First-principles data

Within GGA-PBEsol, a neutral tellurium-on-aluminum antisite defect in CsAlTe$_{3}$ [P2$_{1}$/c, #14] (supercell size: 40 atoms) is found to have a mean outward shift of the defect site's first shell of neighbours of 0.158 Å and a largest shift of a host atom of 1.688 Å.
Within GGA-PBEsol, Zr substituting for Hf in Hf2V3Rh [R-3m] (1 in 8) is found to have a substitution energy of 0.11 eV.
Within GGA-PBEsol, RhPt$_{2}$Ni$_{2}$Al$_{5}$(110) [P4/mmm, #123] (8.3 Å thick) is found to have a work function of 4.85 eV.
Experiment gives bulk In2Te3 (α, F-43m) a band gap of 1.1 eV (298 K). Within r2SCAN+D3(BJ), an atomically thin sheet of Bi2Te3-type indium sesquitelluride [R$\bar{3}$m, #166] (3L) is found to have a calculated band gap of 0.00 eV.
Within rev-vdW-DF2, a cadmium atom occupying a gallium lattice site in Pt$_{4}$GaSn [P4/mmm, #123] (site fraction 1/4) is found to have a density of states within about 0.4 eV of the Fermi level of 0.388 states/eV per atom.
A neutral lanthanum-on-copper antisite defect in MgLaCu$_{2}$Ga$_{2}$ [C2/m, #12] (vs. pure elements, 24 atoms/cell) was studied in r²SCAN, where its formation energy equals 1.55 eV.
A molybdenum atom occupying a scandium lattice site in AlB2-type scandium diboride (site fraction 1/18) was studied in MS1, where its density of states within about 0.4 eV of the Fermi level equals 0.248 states/eV per atom.
As measured, undoped AgInTe2 (I-42d) has a band gap of 0.96 eV. Within Hartree-Fock, a tungsten atom occupying an indium lattice site in chalcopyrite silver indium ditelluride (site fraction 1/8) is found to have a calculated widest gap near the Fermi level of 6.364 eV and a calculated gap between filled and empty levels of 6.364 eV.
Al6CoNi6Pt2Ru [Imm2] was studied in HSE, where its volume equals 12.2 Å³ per atom.
Within HISS+SOC, a sheet of V2Se [P4/nmm] (3 layers) is found to have a density of states within about 0.2 eV of the Fermi level of 0.444 states/eV per atom.
Neutral interstitial barium in BaPd$_{3}$Ga$_{4}$ [P4/mmm, #123] (vs. pure elements, 32 atoms/cell) was studied in DFT-LDA (remark: doubtful: it includes the strain energy of another functional's geometry), where its formation energy equals 1.96 eV.
Pd$_{8}$CuIn$_{2}$(100) [C2/m, #12] (20.0 Å thick) was studied in r²SCAN, where its density of states within about 0.2 eV of the Fermi level equals 0.500 states/eV per atom.
Within GGA-PBEsol, ordered Rb$_{1.5}$K$_{0.5}$SnI$_{6}$ [P1, #1] is found to have an electron effective mass of 0.54 electron masses.
Within MS-B86bl, a zinc atom occupying a cobalt lattice site (site 1 of 2) in Y$_{5}$Co$_{2}$Si [Fmmm, #69] (site fraction 1/8) is found to have a density of states within about 0.4 eV of the Fermi level of 0.970 states/eV per atom.
An iron atom occupying an iridium lattice site (site 1 of 3) in La$_{2}$Ir$_{4}$RhGe$_{3}$ [C222, #21] (site fraction 1/12) was studied in r2SCAN-L, where its density of states within about 0.4 eV of the Fermi level equals 0.616 states/eV per atom.
Within PET-OMAD-S (machine-learned potential), ZrTi$_{2}$WN$_{2}$(010) [Amm2, #38] (3.5 Å thick) is found to have a surface energy of 2.16 J/m².
Within r²SCAN, V$_{3}$CrMn(001) [Cmcm, #63] (6.1 Å thick) is found to have a density of states within about 0.2 eV of the Fermi level of 1.085 states/eV per atom.
Within HSE, a neutral Hg-on-Te antisite (next to 2 Cd and 2 Hg) in Cd4HgS3Te2 [Cm] (30-atom cell, from the pure elements) is found to have a formation energy of 2.09 eV.
ordered Mg$_{0.25}$Zn$_{0.75}$O [Pmmm, #47] was studied in GGA-PBEsol, where its bulk modulus equals 181 GPa.
Within optB88-vdW, a (11$\bar{2}$0)-oriented slab of PdAgSn$_{2}$ (ca. 10 Å thick, outermost tin exchanged for gallium) is found to have a density of states within about 0.2 eV of the Fermi level of 0.473 states/eV per atom.
Within vdW-DF2, IrNi$_{14}$Ga [Amm2, #38] is found to have a density of states within about 0.4 eV of the Fermi level of 1.533 states/eV per atom, a spin polarisation near the Fermi level of -39.25 % and a largest spin moment on one atom of 0.593 μB.
A neutral aluminum-on-antimony antisite defect in ordered Ga$_{0.75}$Al$_{0.25}$P$_{0.75}$Sb$_{0.25}$ [Pmm2, #25] (vs. pure elements, 32 atoms/cell) was studied in r²SCAN (remark: doubtful), where its formation energy equals 1.24 eV.
An antimony atom occupying a nickel lattice site in nickel titanium trioxide (NiTiO$_{3}$) [R3c, #161] (site fraction 1/8) was studied in r²SCAN (remark: not the ground state), where its net spin moment of the cell equals 13 μB and its largest spin moment on one atom equals 1.627 μB.
The (001) surface of OsAl2 [I4/mmm] (12.4 Å film) was studied in WC (remark: doubtful: it includes the strain energy of another functional's geometry), where its surface energy equals 2.10 J/m².